First-principles data

With MACE-MPA-0 (machine-learned potential), we obtain for V$_{3}$FeSi$_{4}$ (R3, no. 146) a bulk modulus B$_{0}$ of 158 GPa.

Calculations on Tl$_{2}$Te$_{5}$ (I4/m, no. 87) with DFT-r2SCAN (remark: doubtful) yield an average electron effective mass of 0.16 m0.

Calculations on RuFe$_{2}$Ni (P4/mmm, no. 123) with DFT-PBEsol yield a magnetization M of 1.3 μB per atom.

With DFT-r2SCAN, we obtain for Ba$_{2}$ZrPbO$_{6}$ (Fm-3m, no. 225) a ρ$_{calc}$ of 7.264 g/cm3, a mean nearest-neighbour distance of 2.275 Å, a unit cell dimension a of 8.489 Å and an avg. NN distance at the Pb site (6 neighbors) of 2.161 Å.

With DFT-PBEsol, we obtain for an atomically thin sheet of ordered Sn$_{3}$Mg$_{0.5}$Zn$_{0.5}$O$_{4}$ (remark: doubtful) a VBM depth below vacuum of 4.9 eV.

With r2SCAN+rVV10, we obtain for WTe2 (Pmn21) (remark: doubtful: it includes the strain energy of another functional's geometry) a formation energy of -0.1 eV per atom. In the lab, it shows a formation enthalpy of -38 kJ/mol (single crystal, 298.15 K, fluorine combustion calorimetry).

Calculations on MgCdSn2O6 (R3) (at 16 GPa) with DFT-PBE yield a lowest q = 0 optical phonon frequency ν$_{opt}$ (minus sign if imaginary) of 123.3 cm-1, a mean clamped-ion dielectric constant of 4.218, a long-wavelength refractive index n$_{∞}$ averaged over polarisation directions of 2.054 and an optical anisotropy Δn (n$_{e}$ − n$_{o}$) of -0.099.

With DFT-PBEsol, we obtain for MgCdHgSe$_{3}$ (P3m1, no. 156) (remark: without LO-TO splitting) a maximum zone-center phonon frequency (no LO-TO splitting) of 280 cm-1.

With HSE06@PBE, we obtain for Ge2SiN4 (Pm) (+3.6% shear strain between [001] and [010]) a calculated bandgap of 4.4 eV.

With non-SCC DFTB (tight binding), we obtain for alpha-quartz SiO2 (P3121) (+0.75% biaxial strain in the (0001) plane) an average volume per atom of 12 A^3/atom. Experiment gives unstrained SiO2 (P3221) a volume of 12.58 Å³/atom (298 K, diffraction).

With DFT-PBEsol, we obtain for ordered Pt$_{5}$Ga$_{0.5}$Al$_{0.5}$P (Pmmm, no. 47) a formation energy of -0.6 eV per atom.

Calculations on rock-salt sodium bromide (+3% uniaxial strain parallel to [001]) with PBEsol+D3(BJ) yield a static ε$_{r}$ of 6. As measured, unstrained NaBr (Fm-3m) has a static permittivity of 6.

Calculations on Sc$_{2}$Ti$_{2}$Se$_{7}$ (C2/m, no. 12) with LDA+U yield a calculated minimum direct band gap of 0.419 eV.

Calculations on Ba$_{3}$ZrTi$_{2}$O$_{9}$ (Pmm2, no. 25) (external pressure of 16 GPa) with GLLB-SC (remark: doubtful) yield a m$_{h}$* (harmonic average over directions) of 1.565 m0.

With HSE06@PBE, we obtain for γ-silicon nitride (Fd-3m, no. 227) ([001], [110] shear strain component = +1.8%) a calculated minimum direct band gap of 4.477 eV. Measurements on unstrained Si3N4 (cubic spinel, Fd-3m) find a band gap of 4.8 eV (powder, soft X-ray absorption and emission spectroscopy).

Calculations on GeBi$_{2}$Sb$_{2}$I$_{2}$ (R-3m, no. 166) ((0001) in-plane biaxial strain of -0.8%) with rev-vdW-DF2 yield a strain perpendicular to the (0001) plane of 0.671 %.

Calculations on La3Y3TaNbO14 (P1) (-1.6% biaxial strain in the (001) plane) with DFT-PBEsol yield a m$_{h}$* (harmonic average over directions) of 1.784 m0, an E$_{strain}$ of 6.228 meV atom⁻¹ and a ⟨σ$_{∥}$⟩ (tension positive) of -4.429 GPa.

Calculations on AlWCP (P3m1) with PET-OMAD-S (machine-learned potential) yield a G$_{H}$ of 43.91 GPa, an aggregate Young's modulus Y (VRH) of 120.2 GPa, an elastic stiffness c11 of 256.5 GPa, an elastic stiffness c12 of 190.9 GPa, an elastic stiffness c13 of 93.37 GPa and an elastic stiffness c33 of 178.1 GPa.

Calculations on Mg3ZnO4 (C2/c) with rigid-ion Morse (force field) yield an average volume per atom of 9 A^3/atom.

Calculations on KMgH3 (Pm-3m) (+0.75% biaxial strain in the (001) plane) with DFT-PBE (remark: without LO-TO splitting) yield a maximum zone-center phonon frequency (no LO-TO splitting) of 1173 cm-1.

With DFT (LDA), we obtain for ordered GeZr$_{0.5}$Ti$_{0.5}$O$_{3}$ (P4mm, no. 99) (remark: without LO-TO splitting) a maximum zone-center phonon frequency (no LO-TO splitting) of 884 cm-1.

Calculations on Hf$_{2}$NbCN$_{2}$ (Immm, no. 71) with WC (remark: doubtful: it includes the strain energy of another functional's geometry) yield a formation energy of -1.6 eV per atom.

Calculations on 8H-ZnS (P63mc) (+4.5% uniaxial strain along [0001], other dimensions held) with DFT-r2SCAN yield a lowest q = 0 optical phonon frequency ν$_{opt}$ (minus sign if imaginary) of 33.92 cm-1, a mean clamped-ion dielectric constant of 5.447 and a long-wavelength refractive index n$_{∞}$ averaged over polarisation directions of 2.334. Measurements on unstrained ZnS (phase not stated) find an electronic permittivity of 5.07 (300 K) and a refractive index of 2.4 (at 532 nm).

Calculations on ordered Mg$_{0.5}$Zn$_{0.5}$O (P3m1, no. 156) ((0001) in-plane biaxial strain of +1%) with DFT-PBE yield an E$_{strain}$ of 1.532 meV atom⁻¹ and a ⟨σ$_{∥}$⟩ (tension positive) of 1.940 GPa.